Calculated properties

[DFT-PBEsol] Na2 S2 Sr1 (P-3m1): ε_s = 9.0
[DFT-r2SCAN] Ba1 Ga2 Se2 Te2 (Cccm): ε_s = 10.5
[DFT-PBEsol] Ba2Si3O8 (P21), +0.75% biaxial strain in the (001) plane: ε_s = 9.6 [measured: unstrained Ba2Si3O8 (P21/c): static permittivity = 8.2 (polycrystal, 98.6% dense, Hakki-Coleman resonator)]
[DFT-r2SCAN] cesium uranyl chloride (Cs2UO2Cl4) (C2/m), under biaxial strain of +2.25% in the (001) plane: ε_s = 6.4
[DFT-PBEsol] Cu1 La3 Pb1 S7 (P63) (remark: doubtful): ε_s = 20.0
[DFT-PBEsol] C14H18Br2At2N2 (P-1): ε_s = 4.5
[DFT-r2SCAN] Al2 Ga3 In1 N6 (C222), under biaxial strain of -1% in the (001) plane: ε_s = 9.6
[DFT-PBEsol] Mg1 S1 Se1 Zn1 (Pm), under biaxial strain of -1.6% in the (001) plane: ε_s = 8.2